r2SCAN meta-GGA predicts that ThB12 (space group Fm-3m) (+2.4% biaxial strain in the (111) plane, other dimensions held) has a mean distance to the nearest neighbour of 1.861 Å, a shortest distance from B to its first shell of neighbours of 1.759 Å and a longest distance from B to its first shell of neighbours of 1.852 Å. PET-MAD-S 1.6 (machine-learned potential) predicts that tetragonal TiNbRu2 (space group P4/mmm) has a lowest optical phonon at the zone centre (negative if imaginary) of 124.8 cm⁻¹. PET-OMAD-S (machine-learned potential) gives tetragonal Sr2ZrTiO6 (space group I4/m) (at 6 GPa) a volume of 12.3 Å³/atom. HSE06 hybrid DFT gives orthorhombic Ba2TiSnO6 (space group Pmm2) a calculated band gap of 3.12 eV. PET-MAD-S 1.6 (machine-learned potential) predicts that monoclinic SiSn (space group Cm) has a volume of 26.9 Å³/atom. DFT (PBE) predicts that trigonal MgCdZnTe3 (space group P3m1) has an elastic constant C13 of 23.39 GPa, an elastic constant C33 of 67.01 GPa, an elastic constant C44 of 12.71 GPa, a Poisson's ratio (Hill average) of 0.321, a longitudinal speed of sound in a polycrystal of 3.411 km/s and a transverse speed of sound in a polycrystal of 1.751 km/s. PET-OMat-S (machine-learned potential) gives cubic SrCa (space group Pm-3m) a bulk modulus of 13 GPa. DFT (PBEsol) predicts that monoclinic Y2O3 (space group C2/m) has a formation energy of -3.67 eV/atom. Experimentally, Y2O3 (C) has a formation enthalpy of -1905.3 kJ/mol (298 K). DFT (PBE) gives orthorhombic YRe2SiC (space group Cmcm) (+2% biaxial strain in the (001) plane) a calculated band gap of 0.00 eV. DFT (PBEsol) gives hexagonal PbS (space group P6_3/mmc) a bulk modulus of 58 GPa. Measurements on PbS (Fm-3m) find a bulk modulus of 52.9 GPa. DFT-LDA predicts that tetragonal NbAs (space group I4_1md) has an elastic constant C44 of 83.94 GPa, a Poisson's ratio (Hill average) of 0.281, a longitudinal speed of sound in a polycrystal of 6.154 km/s, a transverse speed of sound in a polycrystal of 3.395 km/s and an elastic Debye temperature of 438.9 K. In experiments on NbAs (I41md), the Debye temperature is 450 K (Weyl semimetal phase, single crystal, calorimetric, thermal relaxation calorimetry). PET-OMat-S (machine-learned potential) predicts that rhombohedral PbZnSSe (space group R3m) has a bulk modulus of 39 GPa. DFT (PBEsol) predicts that tetragonal ZrTi3Se8 (space group P-4m2) (+2% biaxial strain in the (100) plane, other dimensions held) has a density of states within about 0.4 eV of the Fermi level of 0.411 states/eV per atom, an energy relative to the unstrained cell of 6.265 meV/atom and a mean in-plane stress, positive in tension of 2.229 GPa. rev-vdW-DF2 predicts that trigonal W4SeTe7 (space group P3m1) (+1% biaxial strain in the (0001) plane) has a strain normal to the (0001) plane of -0.485 %. PBE+D3(BJ) predicts that 1T-NbS2 (space group P-3m1) (remark: without LO-TO splitting) has a highest zone-center phonon of 406 cm-1. When NbS2 (3-layer polytype, R3m) is measured, the highest zone-centre phonon is 450 cm⁻¹ (Raman spectroscopy). DFT (PBE) predicts that orthorhombic MnPd2 (space group Pnma) (+0.5% uniaxial strain along [001]) has a magnetic moment of 0.00 μB/atom. vdW-DF-C09 gives V2ReRu (space group Fm-3m) a density of states within about 0.2 eV of the Fermi level of 0.937 states/eV per atom. PET-OMat-S (machine-learned potential) gives trigonal HfSi5C3Ge3 (space group P3m1) a volume of 15.1 Å³/atom. GFN1-xTB (tight binding) predicts that rhombohedral Ga7P5As2 (space group R3m) (+1.5% biaxial strain in the (10-10) plane) has a volume of 23.4 Å³/atom. DFT (PBEsol) predicts that Si4CGe3 (space group Amm2) (+0.8% uniaxial strain along [010]) (remark: doubtful) has a density of states within about 0.2 eV of the Fermi level of 0.135 states/eV per atom. MACE-MPA-0 (machine-learned potential) predicts that rhombohedral AuGaO2 (space group R-3m) has an elastic constant C44 of 31.69 GPa, a highest zone-centre vibration of the computed cell of 549.3 cm⁻¹, a Poisson's ratio (Hill average) of 0.336, a longitudinal speed of sound in a polycrystal of 4.471 km/s, a transverse speed of sound in a polycrystal of 2.221 km/s and an elastic Debye temperature of 318.5 K. r2SCAN meta-GGA gives monoclinic Ta5NbN3 (space group Cm) a density of states within about 0.2 eV of the Fermi level of 0.324 states/eV per atom. HSEsol predicts that tetragonal Ca4In2Mn2O11 (space group P4/mmm) (remark: not the ground state) has a largest spin moment on one atom of 2.480 μB. MACE-MPA-0 (machine-learned potential) predicts that Cr2Se3 (space group R-3) has a formation energy of -0.52 eV/atom. As measured, Cr2Se3 (γ) has a formation enthalpy of -246.7 kJ/mol (298.15 K, from Gibbs energy at 453 K and calorimetric entropies, electrochemical cell).